Q: What does r²SCAN-L give for Cs2InScS4 (P-3m1)?
A: The calculated minimum direct band gap is 2.289 eV.

Q: What does DFT (PBEsol) give for AgRhSe2 (R3m)?
A: The ΔE_f is -0.25 eV per atom.

Task: estimate the DFT (PBEsol) result for InAu2AsTe4 (P1) (remark: without LO-TO splitting).
Answer: highest Γ-point phonon frequency 178 cm-1

Q: What does DFT (r2SCAN) give for monoclinic AuMgCsSe₂ (P2/c, no. 13) (remark: without LO-TO splitting)?
A: The highest Γ-point phonon frequency is 332 cm-1.

Q: What does optB86b-vdW give for trigonal Pt₂Sn₃S₈Se₂ (P3m1, no. 156) (-1.5% [112̄0] uniaxial strain)?
A: The strain energy per atom is 1.932 meV atom⁻¹ and the uniaxial stress (+ tensile, − compressive) is -1.879 GPa.

Q: What does DFT (r2SCAN) give for Ga2AlB3N2P4 (Cm) (+1.5% biaxial strain in the (001) plane, other dimensions held) (remark: without LO-TO splitting)?
A: The highest Γ-point phonon frequency is 890 cm-1.

Q: What does DFT (PBEsol) give for tetragonal CuAuSrSi₂ (I4̄m2, no. 119)?
A: The lowest optical phonon frequency at Γ (imaginary shown as negative) is 73.00 cm-1, the phonon-induced electrical resistivity parallel to the basal plane at room temperature is 15.11 μΩ-cm, the phonon-limited resistivity along the c axis at room temperature is 9.645 μΩ-cm, the electron-phonon coupling strength λ is 0.333 and the mean free path l_e of conduction electrons at room temperature is 11.12 nm.

Q: What does hybrid DFT (HSE06) give for MgZn4SSe4 (I-4m2)?
A: The V/N is 23.1 Å³ per atom.

Q: What does evGW@r²SCAN give for orthorhombic PtNa₂Se₂ (Cmc2₁, no. 36) (-1.2% [010] uniaxial strain)?
A: The calculated E_gap is 2.29 eV.

Q: What does PET-OMAD-S (machine-learned potential) give for A7 Sb (-1.5% isotropic strain within the (101̄0) plane)?
A: The strain energy per atom is 2.882 meV atom⁻¹ and the average in-plane normal stress (+ tensile, − compressive) is -1.053 GPa.

Task: estimate the hybrid DFT (HSE06) result for tetragonal GaZnMn (P4/nmm, no. 129) (remark: doubtful).
Answer: lowest optical phonon frequency at Γ (imaginary shown as negative) 64.31 cm-1

Q: What does MACE-MPA-0+D3(BJ) (machine-learned potential) give for monoclinic CaH₄S₂Br₂ (C2/m, no. 12)?
A: The lowest optical phonon frequency at Γ (imaginary shown as negative) is -133.3 cm-1.

Task: estimate the MVS result for orthorhombic V₅Sc (Cmmm, no. 65).
Answer: DOS within ~0.2 eV of E_F 1.510 states/eV per atom

Q: What does DFT (r2SCAN) give for hexagonal Al₃AgSc₃Ge₂ (P6̄2m, no. 189)?
A: The mass density is 4.819 g/cm³, the average nearest-neighbor distance ⟨d_NN⟩ is 2.679 Å, the a is 6.757 Å, the unit-cell parameter c is 4.086 Å and the average distance from the Ag site to its 9 nearest neighbors is 2.693 Å.

Task: estimate the hybrid DFT (HSE06) result for trigonal WAl₂O₆ (P3̄1m, no. 162) (under an applied pressure of 5 GPa).
Answer: calculated minimum direct band gap 4.337 eV

Q: What does DFT (PBEsol) give for rhombohedral BeK₂Cs₂Sb₂ (R3̄m, no. 166)?
A: The lowest optical phonon frequency at Γ (imaginary shown as negative) is 21.08 cm-1.

Task: estimate the DFT (PBEsol) result for monoclinic ZnMgO₂ (C2/m, no. 12) (under an applied pressure of 10 GPa).
Answer: calculated minimum direct band gap 2.633 eV
Experimentally, ZnMgO2 (alloy, P63mc) has a band gap of 4.5 eV (film).

Task: estimate the PET-MAD-S 1.6 (machine-learned potential) result for monoclinic Au₂Mg₂Sr₂Si₃Ge (C2, no. 5) (remark: without LO-TO splitting).
Answer: highest Γ-point phonon frequency 395 cm-1

Q: What does rev-vdW-DF2 give for tetragonal PdIrSc₂ (P4/mmm, no. 123)?
A: The ΔE_f is -1.00 eV per atom.

Q: What does HSEsol+SOC give for orthorhombic Nb₂AlC₂ (Immm, no. 71) (in the unit cell of ZrNb₂C₂)?
A: The DOS within ~0.2 eV of E_F is 0.363 states/eV per atom.

Q: What does hybrid DFT (HSE06) give for tetragonal Al₂TiSi (I4/mmm, no. 139) (remark: without LO-TO splitting)?
A: The highest Γ-point phonon frequency is 393 cm-1.

Q: What does B3LYP give for AlB2N3 (Cmc21) (+2% biaxial strain in the (001) plane)?
A: The calculated E_gap is 6.25 eV.

Q: What does hybrid DFT (HSE06) give for trigonal CaRbSbI₆ (P312, no. 149) (remark: without LO-TO splitting)?
A: The highest Γ-point phonon frequency is 184 cm-1.

Task: estimate the HSE06+D3 result for tetragonal MgS (P4/nmm, no. 129).
Answer: V/N 20.4 Å³ per atom
Experimentally, MgS (Fm-3m) has a volume of 17.61 Å³/atom (diffraction).

Task: estimate the DFT (r2SCAN) result for orthorhombic InAl₃AsBi₃ (Amm2, no. 38) (remark: without LO-TO splitting).
Answer: highest Γ-point phonon frequency 323 cm-1

Q: What does DFT (r2SCAN) give for argutite (GeO₂) (-1% [001] uniaxial strain)?
A: The strain energy per atom is 1.441 meV atom⁻¹ and the uniaxial stress (+ tensile, − compressive) is -4.716 GPa.

Task: estimate the hybrid DFT (HSE06) result for tetragonal CoRuY₄ (I422, no. 97) (in the unit cell of Sc₄RuCo).
Answer: calculated E_gap 0.00 eV

Q: What does DFT (r2SCAN) give for triclinic RuW (P1̄, no. 2)?
A: The electron-phonon coupling strength λ is 0.520 and the mean free path l_e of conduction electrons at room temperature is 5.740 nm.

Task: estimate the DFT (PBEsol) result for triclinic Sn₂Ge₂Te₃Se₅ (P1, no. 1).
Answer: mass density 5.245 g/cm³, average nearest-neighbor distance ⟨d_NN⟩ 2.468 Å, a 5.948 Å, length of lattice vector b 5.976 Å, unit-cell parameter c 10.34 Å and average distance from Se to its 2 nearest neighbors 2.480 Å

Task: estimate the r²SCAN+rVV10 result for Cs2ZrBr6 (P-3m1).
Answer: ΔE_f -2.12 eV per atom
In experiments on Cs2ZrBr6 (Fm-3m), the formation enthalpy is -1665 kJ/mol (298 K).

Q: What does HISS give for rocksalt GaP?
A: The V/N is 16.5 Å³ per atom.
Experiment gives GaP (F-43m) a volume of 20.24 Å³/atom (diffraction).

Task: estimate the DFT (r2SCAN) result for KScSSe (P3m1) (remark: doubtful).
Answer: orientationally averaged effective hole mass (harmonic average) 0.523 m0